At the SevenNet-0 (machine-learned potential) level, cubic InRhCuHf (F-43m) (remark: without LO-TO splitting) shows a highest Γ-point phonon frequency of 155 cm⁻¹. According to DFT (PBEsol), Fr2NaBiH2F4 (I4/mmm) has a θ_D from elastic constants of 193.5 K. According to DFT (PBEsol), GaBAs2 (P-4m2) (at 12 GPa) has a lowest ω_opt(Γ) (< 0 if imaginary) of 88.37 cm⁻¹, an average lattice thermal conductivity at 300 K of 61.83 W/m-K, a lattice thermal conductivity perpendicular to the c axis at 300 K of 67.24 W/m-K, a c-axis component of the lattice thermal conductivity tensor at 300 K of 51.01 W/m-K and a mean phonon thermal conductivity κ_ph at 300 K, excluding phonon-isotope scattering of 64.33 W/m-K. According to DFT (PBEsol), CaLa2Ga (P4mm) has a volume of 30.2 Å³/atom. According to hybrid DFT (HSE06), cubic NiWTi2 (Fm-3m) (+1.5% uniaxial strain along [001], other dimensions held) (remark: without LO-TO splitting) has a highest Γ-point phonon frequency of 280 cm⁻¹. According to optB86b-vdW, monoclinic Rb2CP2 (C2/m) (remark: doubtful) has an electron effective mass of 1.27 mₑ. According to hybrid DFT (HSE06), orthorhombic Ni4La2AsPN2 (Amm2) has a calculated electronic band gap of 0.00 eV. According to PET-OMAD-S (machine-learned potential), rhombohedral AgBa2O2F (R-3m) has a volume of 22.2 Å³/atom. According to HISS, tetragonal Ir2Zr2Ca (I4/mmm) (remark: without LO-TO splitting) has a highest Γ-point phonon frequency of 243 cm⁻¹. According to DFT (PBEsol), SnGe12Si3 (P3m1) (-1.5% biaxial strain in the (0001) plane) has a volume of 22.4 Å³/atom. At the PET-OMat-S+D3(BJ) (machine-learned potential) level, monoclinic HZO (Pc) (+0.5% biaxial strain in the (001) plane) shows a volume of 11.3 Å³/atom. At the DFT (PBEsol) level, orthorhombic NiPSe (Pmn2_1) shows a formation energy per atom of -0.37 eV/atom. According to hybrid DFT (HSE06), Be2Zn4Se2TeS3 (Cm) has a volume of 20.4 Å³/atom. At the hybrid DFT (HSE06) level, tetragonal Ga4AgRu2 (I4/mmm) shows a formation energy per atom of -0.22 eV/atom. According to SevenNet-0 (machine-learned potential), triclinic CaSrI2Br2 (P-1) has a shear modulus (VRH average) of 8.24 GPa, a modulus of elasticity (Hill average) of 21.87 GPa, a Voigt-Reuss-Hill Poisson ratio ν_VRH of 0.327, a longitudinal wave velocity of the polycrystalline aggregate of 2.824 km/s, a polycrystalline shear wave velocity of 1.433 km/s and a θ_D from elastic constants of 143.1 K. According to DFT (PBEsol), tetragonal Mg4RbPAs2 (P4/mmm) has a bulk elastic modulus of 29 GPa. According to DFT (PBEsol), hexagonal Al3PtZr3Ge2 (P-62m) (remark: without LO-TO splitting) has a highest Γ-point phonon frequency of 346 cm⁻¹. According to hybrid DFT (HSE06), NaCd2InSe3S (Cm) (on the lattice of NaCd2GaSe3S) has a calculated electronic band gap of 2.10 eV. When Ga3InN4 (alloy, P63mc) is measured, the band gap is 2.55 eV (film, 105 nm, 295 K, optical transmission). At the DFT (PBEsol) level, orthorhombic Ga3InN4 (Pmm2) (at 16 GPa) shows a calculated electronic band gap of 1.23 eV. At the HSE12 level, GaBNSb (Pmc21) shows a calculated electronic band gap of 0.00 eV. According to DFT (PBEsol), cubic Sr3NBi (Pm-3m) has a bulk elastic modulus of 48 GPa. According to GAM, tetragonal Be4CsP3 (P4/mmm) (+1% uniaxial strain along [100]) has a total energy per atom referenced to zero strain of 0.720 meV/atom and a σ (uniaxial, tension positive) of 1.412 GPa. At the DFT (PBEsol) level, orthorhombic Zr4Sn3HfN2 (Fmmm) shows a calculated electronic band gap of 0.00 eV. According to DFT (r2SCAN), trigonal ZnBa2F6 (P-3m1) (-0.75% uniaxial strain along [0001]) (remark: without LO-TO splitting) has a highest Γ-point phonon frequency of 452 cm⁻¹.